A 2D sheet of ordered Sn0.5Ge0.5Te1.25Se0.75 was studied in HSE, where its computed energy band gap equals 0.00 eV.
trigonal InGa2As2Bi (11-20) (space group P3m1) (6.4 Å film) was studied in GGA-PBE, where its computed energy band gap equals 0.32 eV.
Within GGA-PBEsol, rhombohedral ordered Sn0.5Ge0.25Si0.25 (11-20) (space group R3m) (8.6 Å film, hydrogen-capped) is found to have a computed energy band gap of 0.89 eV.
Within GGA-PBEsol, the (0001) surface of trigonal Te (space group P3221) (21.8 Å film) is found to have a computed energy band gap of 0.00 eV. In experiments on bulk Te (P3121), the band gap is 0.33 eV (298 K).
Within DFT-LDA, Pb7S6Se (space group C2/m) is found to have a computed energy band gap of 0.29 eV.
orthorhombic AlY2Si2 (100) (space group Immm) (8.2 Å film) was studied in GGA-PBE, where its computed energy band gap equals 0.00 eV.
Within GGA-PBEsol, cubic AgNi (110) (space group Pm-3m) (8.5 Å film) is found to have a computed energy band gap of 0.00 eV.
Within PBE+SOC, WC-type NbN (space group P-6m2) is found to have a computed energy band gap of 0.00 eV. Measurements on NbN (Fm-3m) find a band gap of 0 eV (a metal, no gap).